We ran r²SCAN on MgRh6P4 in P-6m2 (+2% biaxial strain in the (0001) plane) and found that its lattice parameter a is 7.167 Å, its length of lattice vector c is 3.447 Å, its density is 8.292 g/cc, its average distance from each atom to its closest neighbor is 2.431 Å, its minimum first-shell distance around Mg is 2.884 Å and its longest Mg bond length in the first coordination shell is 2.929 Å. Experiment gives unstrained MgRh6P4 (P-6m2) a = 7.029, c = 3.519 Å (X-ray diffraction).

We ran PBE on Os2LiK2O6 in R-3 and found that its lattice parameter a is 5.444 Å, its length of lattice vector c is 18.40 Å, its density is 5.923 g/cc, its average distance from each atom to its closest neighbor is 2.164 Å, its minimum first-shell distance around O is 2.003 Å and its longest O bond length in the first coordination shell is 2.009 Å.

We ran PBEsol on NbTaC2 in P3m1 and found that its lattice parameter a is 3.145 Å, its length of lattice vector c is 15.39 Å, its density is 11.26 g/cc and its average distance from each atom to its closest neighbor is 2.216 Å.

We ran PBE on AlCuCo in F-43m (+1% (111) biaxial strain) and found that its lattice parameter a is 5.552 Å, its density is 5.804 g/cc, its average distance from each atom to its closest neighbor is 2.395 Å, its minimum first-shell distance around Cu is 2.392 Å, its longest Cu bond length in the first coordination shell is 2.408 Å and its strain along the (111) plane normal is -1.761 %.

We ran PBE on CoRu7 in Pmmm and found that its lattice parameter a is 2.683 Å, its b-axis lattice constant is 3.768 Å, its length of lattice vector c is 10.66 Å, its density is 11.81 g/cc, its average distance from each atom to its closest neighbor is 2.617 Å and its minimum first-shell distance around Co is 2.599 Å.

We ran PBEsol on Ru3Cr3P2 in Pm (+1% (010) biaxial strain) and found that its lattice parameter a is 4.888 Å, its b-axis lattice constant is 2.785 Å, its length of lattice vector c is 7.361 Å, its density is 8.635 g/cc, its average distance from each atom to its closest neighbor is 2.343 Å and its minimum first-shell distance around Cr is 2.279 Å.

We ran PBEsol on VTaS5 in I4mm (pressurized to 4 GPa) and found that its lattice parameter a is 6.245 Å, its length of lattice vector c is 10.28 Å, its density is 3.247 g/cc, its average distance from each atom to its closest neighbor is 2.165 Å, its minimum first-shell distance around V is 2.096 Å and its longest V bond length in the first coordination shell is 2.190 Å.

We ran rev-vdW-DF2 on Ga2AsBr in R3m (+1% (0001) biaxial strain) and found that its lattice parameter a is 4.085 Å, its length of lattice vector c is 23.77 Å, its density is 4.268 g/cc, its average distance from each atom to its closest neighbor is 2.572 Å, its minimum first-shell distance around Br is 2.763 Å and its longest Br bond length in the first coordination shell is 2.763 Å.

When In3GaSe3S in P3m1 (-4.5% biaxial strain in the (0001) plane) is calculated with PBE+D3(BJ), the lattice parameter a is 3.741 Å, the length of lattice vector c is 16.82 Å, the density is 5.563 g/cc, the average distance from each atom to its closest neighbor is 2.543 Å, the minimum first-shell distance around Ga is 2.475 Å and the longest Ga bond length in the first coordination shell is 2.607 Å.

We ran PBE on BaNiS2 in P4/nmm (-1% uniaxial strain along [001]) and found that its lattice parameter a is 4.428 Å, its length of lattice vector c is 8.894 Å, its density is 4.954 g/cc, its average distance from each atom to its closest neighbor is 2.521 Å, its minimum first-shell distance around Ni is 2.297 Å and its longest Ni bond length in the first coordination shell is 2.339 Å. In the lab, unstrained BaNiS2 (P4/nmm) shows a = 4.44, c = 8.912 Å (300 K, synchrotron powder XRD). In the lab, unstrained BaNiS2 (tetragonal, P4/nmm) shows a density of 4.93 g/cm³ (single crystal, from cell volume, X-ray).

When Ti4TaC5 in R-3m is calculated with r²SCAN, the lattice parameter a is 3.089 Å, the length of lattice vector c is 37.72 Å, the density is 6.912 g/cc, the average distance from each atom to its closest neighbor is 2.174 Å, the minimum first-shell distance around Ti is 2.158 Å and the longest Ti bond length in the first coordination shell is 2.199 Å.

When Cr2VO6 in P42/mnm is calculated with PBEsol, the lattice parameter a is 4.457 Å, the length of lattice vector c is 8.562 Å, the density is 4.900 g/cc and the average distance from each atom to its closest neighbor is 1.881 Å.

When K3Au3Sb2 in R-3m (+1.5% uniaxial strain along [0001]) is calculated with PBE, the lattice parameter a is 6.349 Å, the length of lattice vector c is 22.06 Å, the density is 6.157 g/cc, the average distance from each atom to its closest neighbor is 3.088 Å, the minimum first-shell distance around Au is 2.702 Å and the longest Au bond length in the first coordination shell is 2.702 Å. In experiments on unstrained K3Au3Sb2 (R-3m), a = 6.198, c = 21.52 Å (diffraction).

When Bi2O2Se in I4/mmm is calculated with PBEsol, the lattice parameter a is 3.874 Å, the length of lattice vector c is 12.15 Å, the density is 9.634 g/cc, the average distance from each atom to its closest neighbor is 2.504 Å, the minimum first-shell distance around O is 2.315 Å and the longest O bond length in the first coordination shell is 2.315 Å. Experiment gives it a = 3.88, c = 12.16 Å (tetragonal layered).

We ran r²SCAN on NbBiBa2O6 in P4/mmm (pressurized to 7.5 GPa) and found that its lattice parameter a is 4.221 Å, its length of lattice vector c is 8.417 Å, its density is 7.447 g/cc and its average distance from each atom to its closest neighbor is 2.221 Å.

When Ti2SrPbO6 in Fm-3m is calculated with PBEsol, the lattice parameter a is 7.813 Å, the density is 6.776 g/cc and the average distance from each atom to its closest neighbor is 2.115 Å.

When ZrTiSi2 in Pmn21 (-3% uniaxial strain along [001]) is calculated with PBEsol, the lattice parameter a is 3.721 Å, the b-axis lattice constant is 6.760 Å, the length of lattice vector c is 4.986 Å, the density is 5.170 g/cc, the average distance from each atom to its closest neighbor is 2.508 Å and the minimum first-shell distance around Zr is 2.634 Å.

When CrTa2O7 in Cm is calculated with PBE+U, the lattice parameter a is 20.35 Å, the b-axis lattice constant is 3.870 Å, the length of lattice vector c is 11.94 Å and the conventional unit cell angle β is 120.4 deg.

We ran PBEsol on SnC2O6 in C2 and found that its lattice parameter a is 8.639 Å, its b-axis lattice constant is 4.081 Å, its length of lattice vector c is 5.048 Å, its density is 4.456 g/cc, its average distance from each atom to its closest neighbor is 1.446 Å and its conventional unit cell angle β is 91.22 deg.

When Mn2Co2Ta2O9 in P-3c1 is calculated with PBE+U, the lattice parameter a is 5.275 Å and the length of lattice vector c is 14.54 Å.

When Bi-II is calculated with PBE, the lattice parameter a is 7.024 Å, the b-axis lattice constant is 6.134 Å, the length of lattice vector c is 3.417 Å, the density is 10.20 g/cc, the average distance from each atom to its closest neighbor is 3.172 Å and the conventional unit cell angle β is 112.4 deg. As measured, Bi (phase not stated) has a density of 9.8 g/cm³ (solid phase).

We ran r²SCAN on Ru2B3 in P63/mmc and found that its lattice parameter a is 2.910 Å, its length of lattice vector c is 12.78 Å, its density is 8.313 g/cc, its average distance from each atom to its closest neighbor is 2.051 Å, its minimum first-shell distance around B is 1.853 Å and its longest B bond length in the first coordination shell is 2.191 Å. In the lab, it shows a = 2.904, c = 12.812 Å (W2B5 type, arc-melted, X-ray powder diffraction) and a density of 8.32 g/cm³ (hexagonal, theoretical density from lattice).

When Hf5SnN8 in R-3m (-1% (0001) biaxial strain) is calculated with PBE, the lattice parameter a is 6.390 Å, the length of lattice vector c is 15.72 Å, the density is 10.06 g/cc, the average distance from each atom to its closest neighbor is 2.109 Å, the minimum first-shell distance around Hf is 2.069 Å and the longest Hf bond length in the first coordination shell is 2.193 Å.

When Nb5Mn5Si6 in P31m (at 2 GPa) is calculated with PBE, the lattice parameter a is 7.207 Å, the length of lattice vector c is 5.041 Å, the density is 6.647 g/cc, the average distance from each atom to its closest neighbor is 2.464 Å, the minimum first-shell distance around Nb is 2.458 Å and the longest Nb bond length in the first coordination shell is 3.222 Å.